Simulation summary

When tetragonal SeO₃ in P4̄2₁c (at 2 GPa) is calculated with r2SCAN+D3(BJ), the computed smallest direct gap is 3.025 eV.
We ran PBEsol0 on triclinic C₄H₁₂F₄O₂S₂Pb₂ in P1̄ (at 4.5 GPa) and found that its computed smallest direct gap is 5.838 eV.
When BaCaZnS3 in Cmcm is calculated with DFT-HSE06, the computed smallest direct gap is 3.323 eV.
We ran DFT-HSE06 on NaHS in P21/m (on the lattice of NaHSe) and found that its computed smallest direct gap is 3.945 eV.
We ran HSE06@PBE on rhombohedral InBiF₆ in R3̄ and found that its computed smallest direct gap is 6.021 eV.
When monoclinic SnRhTe in P2₁/c (at 1 GPa) is calculated with M05-2X, the computed smallest direct gap is 2.725 eV.
In experiments on SrKCO3F (P-6m2), the optical gap is 6.36 eV (single crystal, UV transmission cut-off wavelength). When hexagonal SrKCO₃F in P6̄m2 is calculated with GW (G₀W₀@PBE), the computed smallest direct gap is 6.801 eV.
When Pb8S5SeTe2 in P2/m is calculated with revM06, the computed smallest direct gap is 2.058 eV.
When trigonal TlHgRbCl₆ in P312 (lattice parameters set to CsHgTlCl₆ values) is calculated with DFT-r2SCAN, the computed smallest direct gap is 2.506 eV.
When tetragonal SnMg₂SiN₄ in I4̄ (-4.5% (001) biaxial strain) is calculated with evGW@r2SCAN, the computed smallest direct gap is 4.450 eV.
When FePSe in P21/c (+1.5% uniaxial strain along [001]) is calculated with DFT-r2SCAN, the computed smallest direct gap is 0.629 eV.
When tetragonal LaAsO₄ in I4₁/amd (lattice parameters set to LaVO₄ values) is calculated with DFT-HSE06, the computed smallest direct gap is 6.090 eV, the polycrystalline shear modulus in the Voigt-Reuss-Hill approximation is 38.64 GPa, the isotropic Young's modulus in the Voigt–Reuss–Hill (VRH) scheme is 103.3 GPa, the elastic stiffness constant C11 is 177.4 GPa, the elastic stiffness constant C12 is 26.16 GPa and the elastic stiffness constant C13 is 78.50 GPa.
We ran HSE06+D3(BJ) on CuGaAs2Se6 in P-31c (on the lattice of CuGaP2Se6) and found that its computed smallest direct gap is 0.799 eV.
We ran DFT-HSE06 on monoclinic MoCl₄ in C2/m (remark: doubtful: the cells may be in different spin or electronic states, so their differences needn't come from the stated change) and found that its computed smallest direct gap is 1.076 eV.
We ran GW (G₀W₀@r2SCAN) on CsBaI3 in Cmcm and found that its computed smallest direct gap is 6.161 eV.
We ran DD-r2SCANH on tetragonal Co₂Nb₂SiGe in P4̄m2 ([001] axis strained uniaxially by +2.4%) and found that its computed smallest direct gap is 1.681 eV.
We ran HSE06+D3(BJ) on tetragonal Al₅H₉ in I4mm and found that its computed smallest direct gap is 3.217 eV and its median of the energy distribution of optical transitions is 5.571 eV.
When trigonal Pt₂SnS₄Se₂ in P3m1 is calculated with MS2, the computed smallest direct gap is 1.199 eV.
We ran DFT-HSE06 on orthorhombic HgZnCdMgTe₄ in Pmm2 ([010] axis strained uniaxially by -1%) and found that its computed smallest direct gap is 1.446 eV.
We ran DFT-HSE06 on monoclinic CdAgTlS₂ in P2/c and found that its computed smallest direct gap is 2.832 eV.
When tetragonal ZnHg₂Mg₂Te₅ in I4̄m2 (+2% biaxial strain in (001), no Poisson relaxation) is calculated with DFT-HSE06, the computed smallest direct gap is 1.178 eV.
We ran evGW0@r2SCAN on monoclinic InAgOS in P2₁/c (lattice parameters set to AgGaOS values) and found that its computed smallest direct gap is 1.546 eV and its median of the energy distribution of optical transitions is 5.956 eV.
We ran GW (G₀W₀@r2SCAN) on In7Te10 in R32 (at 1.5 GPa) and found that its computed smallest direct gap is 1.911 eV.
When monoclinic ordered GeSe₀.₅Te₀.₅ in Cm is calculated with DFT-HSE06, the computed smallest direct gap is 1.259 eV, the direction-averaged hole mass m_h (harmonic mean) is 0.438 m0 and the median of the energy distribution of optical transitions is 3.233 eV.
When triclinic Ta₂N₂SO in P1̄ is calculated with DFT-HSE06, the computed smallest direct gap is 1.472 eV.
When rhombohedral Al₆InP₇ in R3m is calculated with TPSSh, the computed smallest direct gap is 2.832 eV.
When orthorhombic ordered In₁.₅Al₀.₅O₃ in Cmc2₁ (lattice parameters set to Lu₃AlO₆ values) is calculated with M06-SX, the computed smallest direct gap is 2.077 eV.
We ran DFT-HSE06 on monoclinic Cd₂Ge₂As₃P in C2 and found that its computed smallest direct gap is 0.761 eV.
We ran GW (G₀W₀@r2SCAN) on orthorhombic Y₅N₃O₃ in Pmm2 and found that its computed smallest direct gap is 3.444 eV.
When monoclinic Nb₄Li₄SO₇ in Cm (+2.25% biaxial strain in (001), no Poisson relaxation) is calculated with BEEF-vdW, the computed smallest direct gap is 1.443 eV.
When Ruddlesden-Popper Zr₃Ba₄S₁₀ in I4/mmm ([110] axis strained uniaxially by -1.5%) is calculated with DFT-HSE06, the computed smallest direct gap is 1.491 eV, the E_strain is 1.650 meV/atom and the uniaxial tensile stress (negative in compression) is -1.345 GPa.
We ran SG4 on tetragonal La₈O₈Te₃S in P4/mmm and found that its computed smallest direct gap is 2.048 eV.